First-principles data

- TiZrPb2O6 (space group Pmm2): PBEsol one-third of the trace of the high-frequency dielectric tensor 6.538, long-wavelength index of refraction (isotropic average) 2.557, lowest zone-center optical phonon frequency (negative if imaginary) 16.21 cm^-1; vs observed: PbZr0.5Ti0.5O3 (alloy, P4mm): refractive index 2.54 (film, ellipsometry at 633 nm); PbZr0.5Ti0.5O3 (perovskite, P4mm): electronic permittivity 5.64 (film, spectroscopic ellipsometry)
- PbHg3S2Se2 (space group Fmm2): HLE16 one-third of the trace of the high-frequency dielectric tensor 6.708, long-wavelength index of refraction (isotropic average) 2.590
- BiLiO3 (space group R3c), on the lattice of LiNbO3: PBEsol (remark: doubtful) one-third of the trace of the high-frequency dielectric tensor 6.346, long-wavelength index of refraction (isotropic average) 2.519
- Cs2Ca2H2Cl3F (space group Cmcm): PBEsol one-third of the trace of the high-frequency dielectric tensor 2.974, long-wavelength index of refraction (isotropic average) 1.725
- CoKO2 (space group P6_3/mmc): PBEsol (remark: doubtful) one-third of the trace of the high-frequency dielectric tensor 8.171, long-wavelength index of refraction (isotropic average) 2.858
- BaAg2SiS3Se (space group Cmc21): PBEsol (remark: doubtful) one-third of the trace of the high-frequency dielectric tensor 7.054, long-wavelength index of refraction (isotropic average) 2.656
- CdSrNa2Sb2 (space group P-4m2): AK13 one-third of the trace of the high-frequency dielectric tensor 7.150, long-wavelength index of refraction (isotropic average) 2.674
- Zn3SSeTe (space group Imm2): PBEsol (remark: doubtful) one-third of the trace of the high-frequency dielectric tensor 7.747, long-wavelength index of refraction (isotropic average) 2.783
- NiPtHf2Si2 (space group R3m): PBEsol (remark: doubtful) one-third of the trace of the high-frequency dielectric tensor 17.63, long-wavelength index of refraction (isotropic average) 4.199
- ThCs2Br6 (space group Fm-3m): PBEsol one-third of the trace of the high-frequency dielectric tensor 3.275, long-wavelength index of refraction (isotropic average) 1.810, linear birefringence (e-ray index minus o-ray index) 0.000
- AgLuSe2 (space group P-42_1m): PBEsol (remark: doubtful) one-third of the trace of the high-frequency dielectric tensor 9.843, long-wavelength index of refraction (isotropic average) 3.137
- ScLuO3 (space group R3c): r2SCAN one-third of the trace of the high-frequency dielectric tensor 4.203, long-wavelength index of refraction (isotropic average) 2.050, linear birefringence (e-ray index minus o-ray index) -0.064
- ordered AlP0.4As0.6 (space group I-4m2): EV93 one-third of the trace of the high-frequency dielectric tensor 8.098, long-wavelength index of refraction (isotropic average) 2.846
- Ag2UO4 (space group Cmmm): LDA+U (remark: doubtful) one-third of the trace of the high-frequency dielectric tensor 5.740, long-wavelength index of refraction (isotropic average) 2.396
- beta-SiC: AM05 one-third of the trace of the high-frequency dielectric tensor 7.048, long-wavelength index of refraction (isotropic average) 2.655, linear birefringence (e-ray index minus o-ray index) 0.000; vs observed: electronic permittivity 6.52, refractive index 2.63 (β (zincblende), at 671 nm, lithium light); SiC (phase not stated): size of the birefringence 0.043 (single crystal, at 589 nm)
- Ti3Sr2BaO9 (space group P4/mmm): PBEsol one-third of the trace of the high-frequency dielectric tensor 6.511, long-wavelength index of refraction (isotropic average) 2.552, linear birefringence (e-ray index minus o-ray index) -0.001
- Ga6P4SbAs (space group C222): HLE16 (remark: doubtful) one-third of the trace of the high-frequency dielectric tensor 9.635, long-wavelength index of refraction (isotropic average) 3.104
- LaRbO2 (space group R-3m): LDA one-third of the trace of the high-frequency dielectric tensor 3.835, long-wavelength index of refraction (isotropic average) 1.958, linear birefringence (e-ray index minus o-ray index) -0.159
- zinc-blende MgTe: PBEsol one-third of the trace of the high-frequency dielectric tensor 5.583, long-wavelength index of refraction (isotropic average) 2.363, linear birefringence (e-ray index minus o-ray index) 0.000
- HgLiRbTe2 (space group I-4m2): r2SCAN (remark: doubtful) one-third of the trace of the high-frequency dielectric tensor 6.659, long-wavelength index of refraction (isotropic average) 2.580
- CuAgBa2Te2F2 (space group P-4m2): PBEsol one-third of the trace of the high-frequency dielectric tensor 6.922, long-wavelength index of refraction (isotropic average) 2.631
- NbTaK2O6 (space group Cm), -1% uniaxial strain along [001]: r²SCAN+D3(BJ)-ATM one-third of the trace of the high-frequency dielectric tensor 4.856, long-wavelength index of refraction (isotropic average) 2.204; vs observed: KTa0.5Nb0.5O3 (alloy): refractive index 2.275 (film, at 488 nm)
- anti-CdCl2-type Cs2O: LDA one-third of the trace of the high-frequency dielectric tensor 4.764, long-wavelength index of refraction (isotropic average) 2.183, lowest zone-center optical phonon frequency (negative if imaginary) 54.48 cm^-1
- Al7PSb6 (space group I-4m2): PBEsol (remark: doubtful) one-third of the trace of the high-frequency dielectric tensor 11.83, long-wavelength index of refraction (isotropic average) 3.439